Calculated properties

Calculations on UPtGa5 (P4/mmm) with DFT (r2SCAN) yield a density of states N(E) averaged over approximately EF ± 0.2 eV of 0.780 states/eV per atom and a degree of spin polarisation around EF of 59.17 %.

Calculations on CrFePt6 (P4/mmm) (under biaxial strain of +1.6% in the (110) plane, other dimensions fixed) with DFT (PBEsol) yield a density of states N(E) averaged over approximately EF ± 0.2 eV of 1.267 states/eV per atom, a degree of spin polarisation around EF of 30.04 %, a largest single-site spin moment (m_max) of 3.287 μ_B, a strain-induced change in total energy of 12.16 meV/atom and a ⟨σ∥⟩ (tension positive) of 8.254 GPa.

Calculations on CaMgTl2Al (I-4m2) with hybrid DFT (HSE06) yield a density of states N(E) averaged over approximately EF ± 0.2 eV of 0.209 states/eV per atom.

Calculations on Co4N (Pm-3m) with revTPSS yield a density of states N(E) averaged over approximately EF ± 0.2 eV of 1.205 states/eV per atom, a degree of spin polarisation around EF of -79.80 % and a largest single-site spin moment (m_max) of 1.976 μ_B. Experimentally, Co4N (Pm-3m) has an ordered moment of 1.75 μB (film, for Co, 17 K, polarised neutron reflectivity at 0.5 T).

Calculations on YNi2Ga2 (Fddd) with DFT-LDA yield a density of states N(E) averaged over approximately EF ± 0.2 eV of 0.731 states/eV per atom.

With DFT (PBEsol), we obtain for CrCo2Ge (P4/mmm) a density of states N(E) averaged over approximately EF ± 0.2 eV of 0.501 states/eV per atom, an average Fermi velocity of 2.429 10⁵ m/s, a degree of spin polarisation around EF of 89.85 % and a largest single-site spin moment (m_max) of 2.065 μ_B.

With DFT (PBEsol), we obtain for Nb5Ru (Cmmm) ([001], [100] shear strain component = +4.5%) a density of states N(E) averaged over approximately EF ± 0.2 eV of 0.756 states/eV per atom, a strain-induced change in total energy of 5.747 meV/atom and a shear stress σs of 2.388 GPa.

With DFT-LDA, we obtain for Ta2Nb7 (C2/m) (at 8 GPa) a density of states N(E) averaged over approximately EF ± 0.2 eV of 1.389 states/eV per atom.

Calculations on Zr2TiS2Se4 (P3m1) with vdW-DF3-opt1 yield a density of states N(E) averaged over approximately EF ± 0.2 eV of 0.160 states/eV per atom.

Calculations on UAsSe (P4/nmm) with N12 yield a density of states N(E) averaged over approximately EF ± 0.2 eV of 1.712 states/eV per atom, a degree of spin polarisation around EF of 85.57 % and a largest single-site spin moment (m_max) of 2.325 μ_B. Measurements on UAsSe (P4/nmm) find an ordered moment of 1.36 μB (for U, neutron diffraction).

Calculations on In2S2Te (Immm) with WC yield a density of states N(E) averaged over approximately EF ± 0.2 eV of 0.384 states/eV per atom.

Calculations on NbMo3 (Immm) with BEEF-vdW yield a density of states N(E) averaged over approximately EF ± 0.2 eV of 0.513 states/eV per atom.

With r2SCAN+rVV10, we obtain for CrTi3C2N2 (P3m1) (lattice fixed to that of CrMo3C2N2) a density of states N(E) averaged over approximately EF ± 0.2 eV of 0.405 states/eV per atom.

Calculations on VCr2InB4 (Pmmm) with DFT (r2SCAN) yield a density of states N(E) averaged over approximately EF ± 0.2 eV of 0.487 states/eV per atom, a modulus of rigidity (Hill average) of 116.3 GPa, a polycrystalline Young's modulus (Hill) of 295.9 GPa, a ν_VRH of 0.272, a longitudinal acoustic velocity (polycrystalline average) of 7.404 km/s and a polycrystalline shear wave velocity of 4.143 km/s.

Calculations on CaGe2P2 (R-3m) (under biaxial strain of +1.6% in the (0001) plane) with DFT (PBEsol) yield a density of states N(E) averaged over approximately EF ± 0.2 eV of 0.080 states/eV per atom, a strain-induced change in total energy of 4.534 meV/atom and a ⟨σ∥⟩ (tension positive) of 2.312 GPa.

With r2SCAN-L, we obtain for Ta3Nb2C5 (Immm) a density of states N(E) averaged over approximately EF ± 0.2 eV of 0.337 states/eV per atom.

With DFT (PBEsol), we obtain for In2AlSb3 (I4/mmm) a density of states N(E) averaged over approximately EF ± 0.2 eV of 0.576 states/eV per atom.

With DFT (r2SCAN), we obtain for NbIr2Co (Amm2) a density of states N(E) averaged over approximately EF ± 0.2 eV of 0.588 states/eV per atom and an energy per atom referenced to the Cmcm structure of 19.56 meV/atom.

With TM, we obtain for Nb2Se3 (P2_1/m) (under biaxial strain of +3.6% in the (100) plane, other dimensions fixed) a density of states N(E) averaged over approximately EF ± 0.2 eV of 0.558 states/eV per atom.

Calculations on Co2NiSn (P4/mmm) with PBEsol+SOC yield a density of states N(E) averaged over approximately EF ± 0.2 eV of 1.316 states/eV per atom, a largest single-site spin moment (m_max) of 1.005 μ_B and a max. abs. orbital moment on a single atom of 0.060 μ_B.

Calculations on TaMoCo6 (I4mm) with PBEsol+SOC yield a density of states N(E) averaged over approximately EF ± 0.2 eV of 1.127 states/eV per atom.

With DFT (r2SCAN), we obtain for Co3Ag2Cu2 (I4mm) a density of states N(E) averaged over approximately EF ± 0.2 eV of 0.474 states/eV per atom, a degree of spin polarisation around EF of -47.72 % and a largest single-site spin moment (m_max) of 1.994 μ_B.

Calculations on Ti2RhCu3Al2 (P3m1) with optPBE-vdW yield a density of states N(E) averaged over approximately EF ± 0.2 eV of 0.633 states/eV per atom.

With DFT (PBEsol), we obtain for TiFe4Ir (F-43m) a density of states N(E) averaged over approximately EF ± 0.2 eV of 1.211 states/eV per atom, a degree of spin polarisation around EF of -13.33 %, a modulus of rigidity (Hill average) of 112.4 GPa, a polycrystalline Young's modulus (Hill) of 288.1 GPa, a stiffness matrix element C11 of 334.3 GPa and a stiffness matrix element C12 of 162.4 GPa.

Calculations on PtFeNi4 (Pmmm) with MS-PBEl yield a density of states N(E) averaged over approximately EF ± 0.2 eV of 0.734 states/eV per atom, a degree of spin polarisation around EF of -53.30 % and a largest single-site spin moment (m_max) of 2.981 μ_B.

With DFT (r2SCAN), we obtain for Ti2V4Pd3 (Fmm2) ([010], [001] shear strain component = +1.5%) a density of states N(E) averaged over approximately EF ± 0.2 eV of 1.270 states/eV per atom, a strain-induced change in total energy of 0.828 meV/atom and a shear stress σs of 1.204 GPa.

With DFT (PBEsol), we obtain for Fe2PtPd3Rh2 (Pmmm) a density of states N(E) averaged over approximately EF ± 0.2 eV of 0.968 states/eV per atom, a degree of spin polarisation around EF of -5.84 % and a largest single-site spin moment (m_max) of 3.146 μ_B.

Calculations on Ti3Se4Te2 (P3m1) (at 3 GPa) with HSE06+D3(BJ) yield a density of states N(E) averaged over approximately EF ± 0.2 eV of 0.167 states/eV per atom.

Calculations on MnFe2B4 (Immm) with hybrid DFT (HSE06) yield a density of states N(E) averaged over approximately EF ± 0.2 eV of 0.269 states/eV per atom, a degree of spin polarisation around EF of -20.34 % and a largest single-site spin moment (m_max) of 2.811 μ_B.

Calculations on RuCuPtAl (F-43m) with DFT (PBEsol) (remark: doubtful) yield a density of states N(E) averaged over approximately EF ± 0.2 eV of 1.202 states/eV per atom and a largest single-site spin moment (m_max) of 0.426 μ_B.

With DFT (PBEsol), we obtain for B20 NiSi (P2_13) ([001], [110] shear strain component = +4.5%) a density of states N(E) averaged over approximately EF ± 0.2 eV of 0.335 states/eV per atom, a strain-induced change in total energy of 5.269 meV/atom and a shear stress σs of 3.135 GPa.

Calculations on Ca2Mg3Cu2 (C2/m) with DFT-LDA yield a density of states N(E) averaged over approximately EF ± 0.2 eV of 0.498 states/eV per atom.